{"compound": "SbGa2AlN4", "space_group": "#111", "method": "PBE+rVV10L", "density of states within about 0.2 eV of the Fermi level [states/eV per atom]": 0.248}
{"compound": "ordered In0.4Ga0.6As", "space_group": "#119", "system": "uniaxial strain ∥ [110]: +2.25%", "method": "MACE-MPA-0 (machine-learned potential)", "remark": "without LO-TO splitting", "highest zone-center phonon frequency [cm-1]": 241, "expt.": "unstrained In0.4Ga0.6As (alloy, F-43m): highest zone-centre phonon = 260 cm⁻¹ (far-infrared reflectivity)"}
{"compound": "ordered SrHf0.5Ti0.5O3", "space_group": "#225", "system": "biaxial ε_∥ = +1%, (001) plane", "method": "PBEsol", "volume [Å³/atom]": 13.0}
{"compound": "Rb2GeS3", "space_group": "C2/m", "method": "PBEsol", "lattice constant a [Å]": 13.44, "lattice constant b [Å]": 6.831, "lattice constant c [Å]": 9.621, "density [g/cm³]": 3.131, "mean distance to the nearest neighbour [Å]": 2.568, "β of the conventional cell [°]": 125.3}